Calculated properties

1. CsSe2Y in P6_3/mmc, no. 194: DFT-HSE06 calculated band gap 2.74 eV
2. Ag5Hf2F13 in P1: DFT-HSE06 calculated band gap 2.71 eV
3. Ca4Nb2O9 in P21/c: DFT-HSE06 calculated band gap 4.61 eV
4. monoclinic bismuth sesquioxide: r2SCANh calculated band gap 3.47 eV [experimental value: band gap = 2.8 eV (α, monoclinic)]
5. cubic antiperovskite OSiSr3: DFT-HSE06 calculated band gap 0.25 eV [experimental value: OSiSr3 (Pnma): optical gap = 0.84 eV (from a Tauc plot for a direct gap, at room temperature, by diffuse reflectance, on a pressed powder)]
6. CdInRh in Fddd, no. 70: DFT-r2SCAN calculated band gap 0.00 eV
7. MnNaO8W2 in P-1, no. 2: DFT-HSE06 calculated band gap 3.28 eV
8. CuHfInS4 in P4_122, no. 91: DD-r2SCANH with spin-orbit coupling calculated band gap 1.44 eV
9. Cr3NSn in P-4m2, no. 115: DFT-r2SCAN calculated band gap 0.00 eV
10. AcClO4W in P2_1/c, no. 14: an optimally tuned hybrid with spin-orbit coupling calculated band gap 6.74 eV
11. As6O2Sr11 in P-4m2, no. 115: G0W0 with spin-orbit coupling calculated band gap 1.96 eV
12. La2Ir2In in P4/mbm: DFT-r2SCAN calculated band gap 0.00 eV
13. AlO6Sc3 in Ia-3, no. 206: DFT-HSE06 calculated band gap 4.80 eV
14. AgKLa2Te4 in P2_1/c, no. 14: r2SCAN+rVV10 calculated band gap 1.69 eV
15. thulium hafnate in P1, no. 1: DFT-HSE06 (remark: 4f levels left out) calculated band gap 6.03 eV
16. ordered Al2PI1.625Br1.375 in P1, no. 1: DFT-HSE06 calculated band gap 2.81 eV
17. MgMoO4 in Cmcm: DFT-HSE06 calculated band gap 5.43 eV [experimental value: MgMoO4 (C2/m): band gap = 4.97 eV (single crystal, optical absorption edge)]
18. OS2Sm2 in P2_1/c, no. 14: DFT-HSE06 (remark: 4f levels left out) calculated band gap 3.37 eV
19. CdGeLiNaS4 in Pc, no. 7: HSE06+D3 calculated band gap 3.37 eV
20. MnO4Sn in Cmmm, no. 65: DFT-HSE06 calculated band gap 2.37 eV
21. SeTeW in P2_1/m, no. 11: DFT-HSE06 calculated band gap 0.00 eV
22. AlAs3BaTh in Pnma, no. 62: r2SCANh calculated band gap 1.19 eV
23. Rh3S8 in R-3: DFT-r2SCAN calculated band gap 0.00 eV
24. BiSbO3 in P21/c: DFT-r2SCAN calculated band gap 2.88 eV